Simulation summary

| formula | space group | system | method | remark | top optical phonon [cm-1] | experimental value |
|---|---|---|---|---|---|---|
| Ba4Hf3TiO12 | Amm2 | - | DFT (r2SCAN) | without LO-TO splitting | 728 | - |
| AcScTeO<sub>6</sub> | P312, #149 | +1% [0001] uniaxial strain | hybrid DFT (HSE06) | without LO-TO splitting | 717 | - |
| Na2TeBr3Cl3 | Cm | - | DFT-PBEsol | without LO-TO splitting | 265 | - |
| Be4Se3O | P-43m | -2% uniaxial strain along [110] | N12 | without LO-TO splitting | 681 | - |
| CuBi<sub>2</sub>VO<sub>6</sub> | C2/m, #12 | lattice parameters set to CuBi<sub>2</sub>MnO<sub>6</sub> values | DFT-PBEsol | doubtful; without LO-TO splitting | 649 | - |
| ZnIn6SnN8 | P-42m | - | DFT-PBEsol | without LO-TO splitting | 617 | - |
| full-Heusler VRu<sub>2</sub>Si | - | external pressure of 7.5 GPa | HISS | not the ground state; without LO-TO splitting | 325 | - |
| ScAuS<sub>2</sub> | R3m, #160 | - | PET-MAD-S 1.6 (machine-learned potential) | without LO-TO splitting | 388 | - |
| Ta5Pt | C2/m | - | DFT (r2SCAN) | without LO-TO splitting | 188 | - |
| BaZnCuSi | R3m, #160 | - | DFT-PBEsol | without LO-TO splitting | 306 | - |
| NbPtGe | P2<sub>1</sub>/m, #11 | - | PET-OMat-S (machine-learned potential) | without LO-TO splitting | 258 | - |
| ZrGeSb | P4/nmm, #129 | - | DFT (r2SCAN) | without LO-TO splitting | 215 | - |
| Ta<sub>2</sub>Si | I4/mcm, #140 | +1.2% [100] uniaxial strain | MACE-MPA-0 (machine-learned potential) | without LO-TO splitting | 372 | - |
| CuGa<sub>3</sub>As<sub>2</sub>Se<sub>2</sub> | P-4m2, #115 | external pressure of 4.5 GPa | DFT-PBEsol | without LO-TO splitting | 289 | - |
| MgYIr<sub>2</sub>In<sub>2</sub> | P-3m1, #164 | - | DFT (r2SCAN) | without LO-TO splitting | 253 | - |
| Li<sub>2</sub>AgBiS<sub>4</sub> | I-42m, #121 | - | DFT (r2SCAN) | without LO-TO splitting | 386 | - |
| CuHgAs | P6<sub>3</sub>mc, #186 | - | DFT-PBEsol | without LO-TO splitting | 205 | - |
| L12 Mn<sub>3</sub>Ge | Pm-3m, #221 | +2% (001) biaxial strain | PET-OMat-S (machine-learned potential) | without LO-TO splitting | 302 | - |
| MgGa2Se4 | Fd-3m | on the lattice of MgSc2Se4 | DFT-PBEsol | without LO-TO splitting | 246 | - |
| Sc2In2S | R-3m | -0.5% uniaxial strain along [11-20] | DFT (r2SCAN) | without LO-TO splitting | 360 | - |
| InGa<sub>5</sub>P<sub>5</sub>Sb | P3m1, #156 | -1.2% (0001) biaxial strain | SevenNet-0 (machine-learned potential) | without LO-TO splitting | 337 | - |
| In<sub>3</sub>Al<sub>2</sub>P<sub>2</sub>Sb<sub>3</sub> | R3m, #160 | - | DFT (LDA) | without LO-TO splitting | 340 | - |
| Sc<sub>2</sub>C | P-3m1, #164 | +1% (0001) biaxial strain | DFT-PBEsol | without LO-TO splitting | 461 | - |
| 3R-WS<sub>2</sub> | - | -2.4% [1-100] uniaxial strain | HSE06+D3 | without LO-TO splitting | 462 | WS2 (P63/mmc): highest zone-centre phonon = 438 cm⁻¹ (at 300 K, by infrared reflectance, on a pressed pellet) |
| Na<sub>2</sub>AgNbO<sub>4</sub> | I-42m, #121 | - | GAM | without LO-TO splitting | 769 | - |
| Ba<sub>3</sub>SrNb<sub>2</sub>O<sub>9</sub> | P-3m1, #164 | +2.4% (0001) biaxial strain | DFT (r2SCAN) | without LO-TO splitting | 816 | - |
| Heusler MnPd<sub>2</sub>In | - | - | hybrid DFT (HSE06) | without LO-TO splitting | 181 | - |
| In3Al3NP5 | P3m1 | at 4.5 GPa | DFT-PBEsol | without LO-TO splitting | 536 | - |
| wolframite-type MgMoO<sub>4</sub> | - | external pressure of 6 GPa | DFT-PBEsol | without LO-TO splitting | 910 | - |
| SrPbSn2O6 | Imm2 | - | DFT-PBEsol | without LO-TO splitting | 716 | - |
| ordered GaP<sub>0.6</sub>Sb<sub>0.4</sub> | I-4m2, #119 | - | DFT-PBEsol | without LO-TO splitting | 346 | - |
| RbK2NaBr4 | P2/m | (001)-plane biaxial strain: +3% | DFT (r2SCAN) | without LO-TO splitting | 142 | - |